DFT results

- Cs6MnFeO6 [P21]: r2SCAN+U heat of formation -1.6 eV atom⁻¹
- CoAlO3 [R3c]: r2SCAN+U heat of formation -2.3 eV atom⁻¹
- MnP-type PtGe [Pnma]: DFT (r2SCAN) heat of formation -0.5 eV atom⁻¹ [experiment: formation enthalpy = -90.79 kJ/mol (direct synthesis calorimetry)]
- Nb4Mo2C5 [C2/m]: DFT (r2SCAN) heat of formation -0.4 eV atom⁻¹
- CdI2-type Te2Ti: optB88-vdW heat of formation -0.7 eV atom⁻¹ [experiment: formation enthalpy = -50.9 kcal/mol]
- CuMgNaO4Ti [P2_1/m, #11]: r2SCAN+U heat of formation -2.5 eV atom⁻¹
- C4Sc3 [P4/mnc, #128]: DFT (r2SCAN) heat of formation -0.4 eV atom⁻¹
- Cu3Te4Zn [I-42m, #121]: r2SCAN+rVV10 heat of formation -0.1 eV atom⁻¹
- GePbTe2 [R3m, #160]: DFT (r2SCAN) heat of formation -0.2 eV atom⁻¹
- Y3InRh4O12 [Pm]: DFT (r2SCAN) heat of formation -2.2 eV atom⁻¹
- In5O12Sn2Zn [I2_12_12_1, #24]: DFT (r2SCAN) heat of formation -1.8 eV atom⁻¹
- CuO2Pt [I-4m2, #119]: r2SCAN+U heat of formation -0.7 eV atom⁻¹
- Ac2O8Si2Sr [R-3m, #166]: r2SCAN+rVV10 heat of formation -3.5 eV atom⁻¹
- Al3GaSe6 [P3, #143]: DFT (r2SCAN) heat of formation -0.9 eV atom⁻¹
- beta-CCuNS [R3m, #160]: hybrid DFT (HSE06) heat of formation 0.1 eV atom⁻¹
- BiNiO3 [R3, #146]: r2SCAN+U heat of formation -1.2 eV atom⁻¹
- AlB2 [R-3m]: DFT (r2SCAN) heat of formation 0.1 eV atom⁻¹ [experiment: AlB2 (hexagonal, P6/mmm): formation enthalpy = -67 kJ/mol]
- B6Be12Si [Cm, #8]: DFT-PBEsol heat of formation 0.0 eV atom⁻¹
- AgDyPdZn [F-43m, #216]: DFT-PBEsol heat of formation -0.5 eV atom⁻¹
- Ge4Ir3Pt [Pm, #6]: DFT (r2SCAN) heat of formation -0.4 eV atom⁻¹
- Ir2OTi3Zn [Fd-3m, #227]: DFT (r2SCAN) heat of formation -1.3 eV atom⁻¹
- WB [Cmcm]: DFT (r2SCAN) heat of formation -0.3 eV atom⁻¹ [experiment: WB (I41/amd): formation enthalpy = -17 kcal/mol (298 K)]
- O8P2Zn3 [P2_1/c, #14]: DFT (r2SCAN) heat of formation -2.1 eV atom⁻¹ [experiment: O8P2Zn3 (monoclinic): formation enthalpy = -2900 kJ/mol]
- MoSc2Tc3 [P6_3/mmc, #194]: DFT (LDA) heat of formation -0.2 eV atom⁻¹
- As2Ga3GeSb [Pmn2_1, #31]: r2SCAN+rVV10 heat of formation -0.3 eV atom⁻¹
- Bi3Ca5O28Ta5Ti3 [P1, #1]: DFT (r2SCAN) heat of formation -3.0 eV atom⁻¹
- Ga8Ge2As8H9Cl8F [P3m1]: r2SCAN+rVV10 heat of formation -0.6 eV atom⁻¹
- LiLuP2Zn [P3m1, #156]: hybrid DFT (HSE06) heat of formation -1.1 eV atom⁻¹
- Au2O2Zn [P4_12_12, #92]: DFT (r2SCAN) heat of formation -0.6 eV atom⁻¹
- N22Nb3Si8Ti2W5 [P-6m2, #187]: DFT (r2SCAN) heat of formation -1.2 eV atom⁻¹
- GeHgTe [P3m1, #156]: r2SCAN+rVV10 heat of formation 0.0 eV atom⁻¹
- Ba4Hf3O12Ta [Im-3m, #229]: DFT (r2SCAN) heat of formation -3.5 eV atom⁻¹